HSE12s run on Y3RhAl3Sn2 (space group P-62m, no. 189) finished: average volume per atom = 21.6 A^3/atom
MACE-MPA-0 (machine-learned potential) run on La4Sn3PbO4 (space group I4mm) finished: average volume per atom = 23.3 A^3/atom
DFT-PBEsol run on LiCd2AlS4 (space group I-42m, no. 121) finished: average volume per atom = 22.1 A^3/atom
r2SCAN+rVV10 run on WRh2Cu (space group I4/mmm, no. 139) finished: average volume per atom = 13.5 A^3/atom
MACE-MPA-0 (machine-learned potential) run on Sc3Cu2Zn (space group P4/mmm, no. 123) finished: average volume per atom = 17.8 A^3/atom
Stillinger-Weber (force field) run on wurtzite ZnSe, +0.5% uniaxial strain along [11-20] finished: average volume per atom = 22.8 A^3/atom [measured: unstrained ZnSe (P63mc): volume 22.39 Å³/atom (diffraction)]
DFT-r2SCAN run on ordered Mg0.6Zn0.4O (space group R-3m, no. 166), +1.6% biaxial strain in the (0001) plane finished: average volume per atom = 9.7 A^3/atom
DFT-r2SCAN run on LaNi (space group P21/m, no. 11) finished: average volume per atom = 22.8 A^3/atom
DFT-PBEsol run on ScCuAl2 (space group P4/mmm) finished: average volume per atom = 15.9 A^3/atom
DFT-r2SCAN run on La2Au (space group Fm-3m, no. 225) finished: average volume per atom = 33.4 A^3/atom
optPBE-vdW run on Bi2Se3 (space group R-3c, no. 167) finished: average volume per atom = 32.5 A^3/atom [measured: Bi2Se3 (R-3m): volume 28.38 Å³/atom (diffraction)]
DFT (LDA) run on BaSnTe (space group P-6m2, no. 187) (remark: doubtful: it relaxed to a cell whose proportions differ from the given one's by over 8%) finished: average volume per atom = 33.2 A^3/atom